DFT results

formula, space group, system, functional, remark, result, experiment
TiMoS4, P-6m2, "neutral S vacancy (next to 3 Mo), 24-atom cell", DFT-LDA, -, electronic DOS in a window of about ±0.4 eV centered on the Fermi energy 0.351 states/eV per atom, -
Ba2LaCu2TlO7, Pmm2, "neutral O vacancy (site 1 of 4), 26-atom cell", r2SCAN meta-GGA, -, electronic DOS in a window of about ±0.4 eV centered on the Fermi energy 0.121 states/eV per atom, -
trigonal HgMgSeTe, P3m1, "Al_Mg, 25% Al doping", GGA-PBEsol, -, calculated HOMO-LUMO energy gap ΔEHL 0.000 eV, -
rhombohedral Nb2CO, R-3m, "neutral N_i, 28-atom supercell, referenced to the pure elements", GGA-PBE, doubtful: it includes the strain energy of another functional's geometry, defect formation energy 0.6 eV, -
Pt5InP, P4/mmm, "Zn substituting for In, 1 in 4", GGA-PBE, -, substitution energy E_sub 0.1 eV, -
Sr2Ca2SiGe, Pmn21, "(100) surface, 7.4 Å film", GGA-PBEsol, -, surface formation energy 0.8 J/m², -
GaS, -, atomically thin sheet, PBE0@PBE, -, valence band maximum below the vacuum level 7.1 eV, -
orthorhombic Mg3CaF8, Immm, -, GGA-PBE, -, ρ 2.910 g/cm3; average nearest-neighbor distance 2.042 Å; cell parameter a 6.449 Å; length of lattice vector b 6.764 Å; c 6.932 Å; average distance d_avg from Mg to the 6 nearest atoms 2.049 Å, -
trigonal AlGa5N6, P31m, -, r2SCAN meta-GGA, doubtful: it includes the strain energy of another functional's geometry, formation energy -0.8 eV atom⁻¹, -
trigonal Ga3P2As(11-20) slab, P3m1, 5.8 Å thick, DFT-LDA, -, valence band maximum below the vacuum level 5.5 eV, -
monoclinic Mo2W3(100) slab, C2/m, 19.5 Å thick, GGA-PBE, -, surface formation energy 3.4 J/m², -
rock-salt BiY(001) slab, -, 9.4 Å thick, PET-OMat-S (machine-learned potential), -, surface formation energy 0.5 J/m², -
hexagonal CsMgCl3, P63/mmc, "neutral Cu interstitial, 30-atom cell", HSE06 hybrid DFT, -, calculated maximum bandgap in the neighbourhood of the Fermi energy 3.508 eV; calculated HOMO-LUMO energy gap ΔEHL 0.812 eV; net spin magnetic moment per cell 1 μB; largest single-site spin moment (m_max) 0.197 μB, undoped CsMgCl3 (P63/mmc): band gap = 8.5 eV
monoclinic TiHf2ZrN4, Cm, -, GGA-PBEsol, -, formation energy -2.0 eV atom⁻¹, -
Co9Cu, Amm2, "(010) surface, 12.5 Å film", GGA-PBE, -, surface formation energy 2.5 J/m², -
CrB-type VB(001) slab, -, 7.4 Å thick, r2SCAN meta-GGA, -, electronic DOS in a window of about ±0.2 eV centered on the Fermi energy 0.373 states/eV per atom, -